Simulation summary

- trigonal GeMg2O4 in No. 164: r2SCAN meta-GGA (remark: doubtful) hole mass (harmonic mean over directions) 9.117 m_e
- Fe3Co2Ni7 in P-4m2, +1.2% biaxial strain in the (001) plane: PW91 net magnetic moment 1.34 μB per atom
- rock-salt PbSe in No. 225: DFT (PBE) Poisson's ratio (Hill average) 0.256, longitudinal speed of sound in a polycrystal 3.246 km/s, transverse speed of sound in a polycrystal 1.860 km/s, elastic Debye temperature 197.8 K [expt.: Poisson's ratio 0.291 (isotropic average of measured elastic constants), longitudinal speed of sound 3200 m/s (300 K, ultrasonic pulse-echo), transverse speed of sound 1760 m/s (NaCl type), Debye temperature 138 K (cubic, single crystal)]
- K2NiF4-type Ca2O4Si, +2% (110) biaxial strain, out-of-plane dimension fixed: DFT (PBEsol) energy relative to the unstrained cell 9.918 meV/atom, mean in-plane stress, positive in tension 7.597 GPa
- monoclinic As4Si2Sr3 in No. 15: PBEsol+D3 calculated band gap 0.97 eV
- hexagonal ordered InSe0.5S0.5 in No. 187: rev-vdW-DF2 mean electron effective mass 0.09 electron masses
- monoclinic ordered W0.75Mo0.25Si2 in No. 12, under 2.5 GPa: DFT (PBEsol) volume 13.2 Å³ per atom
- monoclinic GeN8Si2Sn3 in No. 6, (010) plane strained biaxially by -0.75%: DFT (PBEsol) calculated band gap 1.22 eV